First-principles data

Q: What does DFT-PBE give for Bi$_{3}$AlO$_{6}$ [R3]?
A: The volume per atom is 14.6 A^3/atom.

Q: What does PET-MAD-S 1.6 (machine-learned potential) give for ordered Ga$_{1.5}$Al$_{0.5}$AsBi [Pm] (-1% isotropic strain within the (001) plane)?
A: The volume per atom is 26.8 A^3/atom.

Q: What does GFN1-xTB (tight binding) give for CoIrNi2Si4 [Pm] (remark: doubtful: it relaxed to a cell whose proportions differ from the given one's by over 8%)?
A: The volume per atom is 13.8 A^3/atom.

Task: estimate the DFT-PBE result for MgHfHg$_{6}$ [P-6m2].
Answer: volume per atom 22.3 A^3/atom

Q: What does DFT-PBEsol give for ordered Ca$_{0.5}$Sr$_{0.5}$TiO$_{3}$ [P4/mmm]?
A: The volume per atom is 11.6 A^3/atom.

Q: What does DFT-PBEsol give for ordered In$_{0.5}$Al$_{0.5}$N [P3m1]?
A: The volume per atom is 12.9 A^3/atom.

Task: estimate the PET-OMAD-S (machine-learned potential) result for TaNb4N5 [P-6m2].
Answer: volume per atom 10.7 A^3/atom

Measurements on unstrained CsAlO2 (Fd-3m) find a volume of 16.60 Å³/atom (diffraction).
Task: estimate the DFT-PBE result for CsAlO2 [Fd-3m] (-1% biaxial strain in the (001) plane).
Answer: volume per atom 17.3 A^3/atom

Task: estimate the DFT-PBE result for Nb8C3N5 [Pmmm] (+0.5% biaxial strain in the (001) plane).
Answer: volume per atom 11.1 A^3/atom

Q: What does MACE-MPA-0 (machine-learned potential) give for InGa$_{2}$N$_{3}$ [P3m1] (uniaxial [1-100] strain of -1.2%)?
A: The volume per atom is 13.0 A^3/atom.

As measured, SrRuO3 (Pnma) has a volume of 12.08 Å³/atom (diffraction).
Task: estimate the DFT-PBE result for SrRuO$_{3}$ [Imma].
Answer: volume per atom 12.5 A^3/atom

Task: estimate the DFT (LDA) result for SnSi3 [Fmm2] (+2% uniaxial strain along [001]).
Answer: volume per atom 24.0 A^3/atom